Simulation summary

Li2NiGe2 in P4/mbm by r2SCAN -> density ρ 4.74 g cm⁻³, E_compound − E_competing phases 77 meV atom⁻¹, E_coh 3.38 eV per atom, total DOS at the Fermi energy 0.48 per eV per atom
TaAlB in Cmcm, #63 by r2SCAN -> density ρ 9.73 g cm⁻³, E_compound − E_competing phases 58 meV atom⁻¹, E_coh 6.46 eV per atom, total DOS at the Fermi energy 0.32 per eV per atom
RhSnTe in P2_1/c, #14 by derived from DFT (r2SCAN) -> r²SCAN bandgap before the G₀W₀ correction 0.24 eV
Hf6RuGa2 in P-62m, #189 by r2SCAN -> total magnetic moment per atom 0.0 μ_B/atom
ZrSe3 (001) in P2_1/m, #11 by r2SCAN+rVV10 -> surface energy 0.2 J m-2
GdGaO3 in Pnma by r2SCAN -> direction-averaged CLTE at 300 K (full QHA with r2SCAN) 8.4 ppm/K, degree of cancellation of the positive thermal expansivity contribution by negative-γ phonon modes at T = 300 K (r2SCAN meta-GGA) 0.00 %
Cd5TeS4 in P3m1, #156 by r2SCAN+rVV10 -> calculated band gap 0.1 eV [experiment: CdS0.8Te0.2 (alloy): optical gap 2.0 eV (film, direct allowed transition, Tauc plot)]
Cr3Ir7 in C2/m by r2SCAN -> E_f -0.2 eV per atom
Y2FeCo2 in Cmce, #64 by r2SCAN -> density ρ 6.45 g cm⁻³, E_compound − E_competing phases 79 meV atom⁻¹, E_coh 4.53 eV per atom, total DOS at the Fermi energy 0.67 per eV per atom
LiAl5S8 in P-42m, #111 by r2SCAN -> total magnetic moment per atom 0.0 μ_B/atom
chalcopyrite AgInTe2 by r2SCAN+rVV10 -> E_f -0.3 eV per atom [experiment: formation enthalpy -123 kJ/mol]
LiCaAsO4 in Cmcm, #63 by r2SCAN -> atomic volume 13 Å³ per atom
Al8Sb7P in F-43m, #216 by GW (G0W0 from r2SCAN) -> calculated band gap 1.5 eV
Fe3Zn4 in I4/mmm by r2SCAN -> total magnetic moment per atom 1.2 μ_B/atom
Ba3Ta5O15 in P4/mbm by r2SCAN -> density ρ 8.13 g cm⁻³, E_compound − E_competing phases -4 meV atom⁻¹, E_coh 7.11 eV per atom, total DOS at the Fermi energy 0.10 per eV per atom
vacancy-ordered double perovskite Rb2TeCl6 in Fm-3m, #225 by r2SCAN+rVV10 -> density ρ 3.25 g cm⁻³, E_compound − E_competing phases -87 meV atom⁻¹, E_coh 2.90 eV per atom [experiment: density 3.146 g/cm³]
Bi14O16(SO2)(SO4)4 in C2, #5 by r2SCAN+rVV10 -> total magnetic moment per atom 0.0 μ_B/atom
CeOs2B2 in Fddd by r2SCAN -> atomic volume 15 Å³ per atom
Cr2SiO4 in Fddd, #70 by spin-polarised G0W0 from HSE06 -> height of the lowest empty d state above the conduction band bottom from one-shot GW on top of HSE06 0.58 eV
Ca2LaO2(AsO4) in Cmc21, no spin by r2SCAN -> bulk modulus 85 GPa
NbBO4 in I4_1/amd, #141 by r2SCAN+rVV10 -> modulus of rigidity (G) 160 GPa, Young's modulus 405 GPa
Cs3Bi in Fm-3m, #225 by r2SCAN -> atomic volume 51 Å³ per atom
Fe2Ni in Cmcm, #63 by r2SCAN -> bulk modulus 185 GPa [experiment: Fe2Ni (alloy, Fm-3m): bulk modulus 101.6 GPa (298 K, adiabatic)]
MgHgSe2 in I-42d, #122 by r2SCAN+rVV10 -> density ρ 5.80 g cm⁻³, E_compound − E_competing phases 36 meV atom⁻¹, E_coh 2.82 eV per atom
GaCrTeO6 in P4_2nm, #102 by r2SCAN+U -> modulus of rigidity (G) 117 GPa, Young's modulus 297 GPa
IrSbSe4 in Pnma, #62 by vdW-DF-cx -> total magnetic moment per atom 0.0 μ_B/atom
MnFe2B4 in Immm by r2SCAN+rVV10 -> max. atomic moment 2.38 μB, saturation magnetization 0.00 T, spin polarization ratio at the Fermi energy (absolute value) 0.00 %, energy advantage of parallel spin alignment over the best alternative arrangement -32 meV per magnetic atom
HgZn2S3 in Fdd2, #43 by G0W0 with the Wannier-Mott model (from r2SCAN) (remark: with the binding by the Wannier-Mott model) -> calculated E_g^opt (G0W0+BSE) 2.27 eV, lowest direct exciton energy (G0W0+BSE) 2.27 eV
Ca4AuGa3 in Pmm2 by PBEsol -> density ρ 4.70 g cm⁻³, E_compound − E_competing phases 23 meV atom⁻¹, total DOS at the Fermi energy 0.67 per eV per atom
AgGa3As2Se2 in P-4m2, #115 by r2SCAN -> atomic volume 24 Å³ per atom
alpha-PbO2-type MnF2 (021) by r2SCAN+U -> surface energy 0.6 J m-2
hilgardite-1A (Ca2B5O9Cl·H2O) by r2SCAN -> bulk modulus 88 GPa